{"formula": "NbWMo3", "sg": "Fmm2", "case": "+1% biaxial strain in the (001) plane", "xc": "r2SCAN meta-GGA", "density of states within about 0.2 eV of the Fermi level [states/eV per atom]": 0.471}
{"formula": "GeCr2SiTe6", "sg": "R3", "case": "under +0.75% shear between [1-100] and [11-20]", "xc": "rVV10", "largest spin moment on one atom [μB]": 2.996, "energy relative to the unstrained cell [meV/atom]": 0.168, "shear stress [GPa]": 0.253}
{"formula": "wurtzite Si0.5Ge0.5", "sg": "P63mc", "xc": "PET-OMat-S (machine-learned potential)", "volume [Å³ per atom]": 22.0}
{"formula": "Cu2CdTiS4", "sg": "I-42m", "case": "-1.5% equibiaxial strain in (110)", "xc": "DFT (PBEsol)", "lattice constant a [Å]": 5.443, "lattice constant c [Å]": 10.40, "density [g/cm³]": 4.483, "mean distance to the nearest neighbour [Å]": 2.296, "shortest distance from Cd to its first shell of neighbours [Å]": 2.502, "longest distance from Cd to its first shell of neighbours [Å]": 2.502}
{"formula": "TiNb2N3", "sg": "P-3m1", "xc": "MACE-MPA-0 (machine-learned potential)", "elastic constant C44 [GPa]": 173.1, "Poisson's ratio (Hill average)": 0.333, "longitudinal speed of sound in a polycrystal [km/s]": 7.848, "transverse speed of sound in a polycrystal [km/s]": 3.931, "elastic Debye temperature [K]": 600.5}
{"formula": "Sb2In2Se3Te3", "sg": "Pm", "xc": "PBE+D3(BJ)", "mean distance from the In site to its first shell of neighbours [Å]": 2.804}
{"formula": "ordered Sn0.125Ge0.75Si0.125", "sg": "Cm", "xc": "DFT-LDA", "density of states within about 0.2 eV of the Fermi level [states/eV per atom]": 0.046}
{"formula": "RuNi2Co3", "sg": "P3m1", "xc": "DFT (PBE)", "formation energy [eV per atom]": 0.08}
{"formula": "cubic SrF2", "sg": "Fm-3m", "case": "P = 6 GPa", "xc": "PET-MAD-S 1.6 (machine-learned potential)", "volume [Å³ per atom]": 15.1, "measured": "SrF2 (Fm-3m) at ambient pressure: volume = 16.26 Å³/atom (diffraction)"}
{"formula": "fcc Ru", "xc": "DFT (PBEsol)", "bulk modulus [GPa]": 344, "measured": "Ru (P63/mmc): bulk modulus = 320.8 GPa (298 K, isothermal)"}
{"formula": "Ga2PSb", "sg": "P3m1", "xc": "PET-OMAD-S (machine-learned potential)", "formation energy [eV per atom]": -0.19}
{"formula": "PbO", "case": "freestanding sheet, +6% in-plane uniaxial strain perpendicular to the shortest lattice vector, other dimensions fixed", "xc": "DFT-LDA", "energy relative to the unstrained cell [meV/atom]": 12.84, "uniaxial stress, positive in tension [N/m]": 1.725}
{"formula": "Pb2HfZrO6", "sg": "P4/mmm", "xc": "MACE-MPA-0 (machine-learned potential)", "volume [Å³ per atom]": 14.6}
{"formula": "ReWS4", "sg": "P-3m1", "case": "fixed TaWS4 cell", "xc": "DFT (PBEsol)", "density of states within about 0.4 eV of the Fermi level [states/eV per atom]": 0.462, "largest spin moment on one atom [μB]": 0.000}
{"formula": "LiBS2", "sg": "R3m", "xc": "PBE+D3(BJ)", "volume [Å³ per atom]": 14.6}
{"formula": "Ge3C", "sg": "P-4m2", "xc": "r2SCAN meta-GGA", "bulk modulus [GPa]": 106}
{"formula": "CdGa2S4", "sg": "I-4", "xc": "HSE06@PBE", "computed band gap [eV]": 3.39, "measured": "band gap = 3.44 eV"}
{"formula": "TaSe2", "sg": "P63/mmc", "xc": "PBE+D3(BJ)", "volume [Å³ per atom]": 21.5, "measured": "volume = 21.58 Å³/atom (diffraction)"}
{"formula": "ordered W0.5Mo0.5N", "sg": "P3m1", "xc": "AM05", "volume [Å³ per atom]": 11.6}
{"formula": "Y6ScInN8", "sg": "P2/m", "xc": "PET-MAD-S 1.6 (machine-learned potential)", "volume [Å³ per atom]": 14.0}
{"formula": "Ga3AlO6", "sg": "Cm", "case": "+2% uniaxial strain along [010], other dimensions held", "xc": "DFT (PBEsol)", "mean electron effective mass [electron masses]": 0.26}
{"formula": "Sn5SbAs6", "sg": "Cm", "xc": "DFT (PBE)", "volume [Å³ per atom]": 26.2}
{"formula": "MgBr2", "case": "freestanding sheet", "xc": "r2SCAN meta-GGA", "mean distance to the nearest neighbour [Å]": 2.508, "height between the outermost atoms [Å]": 2.990, "lattice constant a [Å]": 4.028, "mean distance from the Mg site to its 4 nearest neighbours [Å]": 2.508}
{"formula": "ordered Mg0.5Zn0.5O", "sg": "Pmmn", "case": "+1% equibiaxial strain in (010)", "xc": "DFT (PBEsol)", "energy relative to the unstrained cell [meV/atom]": 1.489, "mean in-plane stress, positive in tension [GPa]": 2.655}
{"formula": "cubic perovskite SrTiO3", "xc": "PBE+SOC", "volume [Å³ per atom]": 12.3, "measured": "volume = 11.91 Å³/atom (diffraction)"}
{"formula": "SrCu2B2O6", "sg": "I4/mcm", "xc": "RPBE+U", "remark": "not the ground state; doubtful", "largest spin moment on one atom [μB]": 0.720}
{"formula": "Ga5Al3P4As4", "sg": "R3m", "case": "+1% biaxial strain in the (10-10) plane", "xc": "MACE-MPA-0 (machine-learned potential)", "energy relative to the unstrained cell [meV/atom]": 2.011, "mean in-plane stress, positive in tension [GPa]": 1.440}
{"formula": "D022 VPt3", "sg": "I4/mmm", "case": "-1% uniaxial strain along [110]", "xc": "PET-OMat-S (machine-learned potential)", "volume [Å³ per atom]": 14.9, "measured": "unstrained VPt3 (I4/mmm): volume = 14.36 Å³/atom (diffraction)"}
{"formula": "CaSrZr2O6", "sg": "Cmmm", "xc": "MACE-MPA-0+D3(BJ) (machine-learned potential)", "shear modulus (Hill average) [GPa]": 88.57, "Young's modulus (Hill average) [GPa]": 223.0, "energy relative to the Amm2 structure [meV/atom]": -47.07}
{"formula": "KW2O4", "sg": "Fd-3m", "case": "P = 3 GPa", "xc": "DFT (PBEsol)", "lattice constant a [Å]": 9.137, "density [g/cm³]": 8.197, "mean distance to the nearest neighbour [Å]": 2.114, "mean distance from the K site to its 4 nearest neighbours [Å]": 2.411}
{"formula": "MnHg2Te3", "sg": "Cm", "xc": "PET-OMat-S (machine-learned potential)", "volume [Å³ per atom]": 35.1}
{"formula": "BaSrMn2O6", "sg": "P-6m2", "case": "ferromagnetic configuration", "xc": "MS2", "net magnetic moment [μB per atom]": 0.60}